As measured, C10H18Br2N4S2Sn (P-1) at ambient pressure has a volume of 11.75 Å³/atom (293 K, diffraction).
Task: estimate the r²SCAN+D3(BJ)-ATM result for triclinic C10H18Br2N4S2Sn (P-1) (at 1.5 GPa).
Answer: cell volume per atom 10.2 Å^3/atom